Simulation summary

Compound  Symmetry  System  Functional  Remark  Result  expt.
Al3NbC4  Cmmm, No. 65  -  PET-OMat-S (machine-learned potential)  -  bulk elastic modulus 211 GPa  -
MnCu3  Cmmm, No. 65  +1.5% uniaxial strain along [010]  DFT (PBEsol)  not the ground state  DOS near EF (about ±0.2 eV) 0.470 states/eV per atom; Fermi-surface average of vF 4.346 10⁵ m/s; spin polarization P close to the Fermi level -28.68 %; maximum local spin moment 3.182 μB; energy relative to the unstrained structure 0.677 meV per atom; uniaxial stress (tension positive) 1.218 GPa  -
ZrPtS4  P2/m, No. 10  -  PBE+rVV10L  -  orientationally averaged effective hole mass (harmonic average) 0.520 m_0  -
PbGe2SiO8  P2, No. 3  on the lattice of SnGe2SiO8  DFT (PBE)  -  electron effective mass m* 0.20 m_0  -
ZrSi5N8  F-43m, No. 216  -  DFT (PBEsol)  -  average volume per atom 9 Å³/atom  -
cubic PbHfO3  Pm-3m  -  DFT (PBEsol)  doubtful  orientationally averaged effective hole mass (harmonic average) 1.614 m_0  -
Sn4S7Se  R3m, No. 160  -  DFT-LDA  -  calculated min. direct gap 0.775 eV  -
Ti3BC2  I4/mmm, No. 139  at 16 GPa  DFT (PBE)  -  average volume per atom 10 Å³/atom  -
HfZr2S5Se  P3m1, No. 156  -  PBE+D3(BJ)  -  average volume per atom 22 Å³/atom  -
IrNiGeSi  Pmc21  -  DFT-LDA  -  DOS near EF (about ±0.2 eV) 0.322 states/eV per atom  -
AlIn4GaTe3Se3  -  2D sheet, +0.75% biaxial strain in its plane  DFT (PBEsol)  doubtful  IP 5.5 eV  -
Y2GaAlN4  Cm, No. 8  -  DFT (PBEsol)  -  electron effective mass m* 0.20 m_0  -
Mg4Se3Te  P3m1, No. 156  +1.6% uniaxial strain along [1-100], other dimensions held  DFT (PBEsol)  -  total (electronic + ionic) dielectric constant 8  -
Al2O3  R3m, No. 160  +0.75% uniaxial strain along [11-20]  HSE06@PBE  -  calculated band gap 5.7 eV  unstrained Al2O3 (phase not stated): band gap 8.8 eV (direct)
Sn3Ge3N8  Pm, No. 6  +2% biaxial strain in the (001) plane  DFT (PBEsol)  -  lattice parameter a 8.434 Å; lattice constant b 3.306 Å; lattice constant c 8.392 Å; crystallographic density Dx 5.595 g/cm^3; mean distance to the closest neighbouring atom 1.900 Å; minimum first-shell distance around Sn 1.997 Å  -
SnPbSi2Ge4  Fmm2, No. 42  -4.5% biaxial strain in the (001) plane, other dimensions held  rSCAN  -  DOS near EF (about ±0.2 eV) 0.024 states/eV per atom  -
InN  P-6m2, No. 187  -  TPSS  -  DOS near EF (about ±0.2 eV) 0.152 states/eV per atom; Fermi-surface average of vF 3.952 10⁵ m/s; total energy per atom referenced to the wurtzite (B4) structure 472.0 meV per atom  -
TiSi  Cmmm, No. 65  +1% biaxial strain in the (010) plane  r2SCAN meta-GGA  -  softest optical mode frequency at q = 0 (negative if unstable) 154.7 cm⁻¹  -
HoIr2Sn2  I4/mmm, No. 139  -  MACE-MPA-0 (machine-learned potential)  without LO-TO splitting  maximum zone-center phonon frequency (no LO-TO splitting) 239 cm⁻¹  -
SnSe  -  2D sheet  MACE-MPA-0 (machine-learned potential)  without LO-TO splitting  maximum zone-center phonon frequency (no LO-TO splitting) 182 cm⁻¹  -
cubic perovskite BaZrO3  -  at 5 GPa  PET-MAD-S 1.6 (machine-learned potential)  -  G_Hill 107.1 GPa; aggregate Young's modulus Y (VRH) 266.7 GPa; c11 356.1 GPa; c12 83.56 GPa; c44 91.10 GPa; Poisson's ratio (Voigt–Reuss–Hill average) 0.245  BaZrO3 (Pm-3m) at ambient pressure: shear modulus 103 GPa, Young's modulus 240.5 GPa (polycrystal, 96% dense, 298 K), Poisson's ratio 0.237 (polycrystal, 96% dense, 298 K)
Ga3AlAs2P2  P3m1  -  DFT (PBE)  -  crystallographic density Dx 4.183 g/cm^3; mean distance to the closest neighbouring atom 2.414 Å; lattice parameter a 3.965 Å; lattice constant c 13.06 Å; average of the 4 shortest interatomic distances from the P site 2.411 Å  -
CuPt-ordered Ga2AsSb  -  -0.75% biaxial strain in the (0001) plane  r2SCAN meta-GGA  -  average volume per atom 26 Å³/atom  -
Pb3ZrTi2O9  P4mm, No. 99  -  DFT (PBE)  -  orientationally averaged effective hole mass (harmonic average) 0.622 m_0  -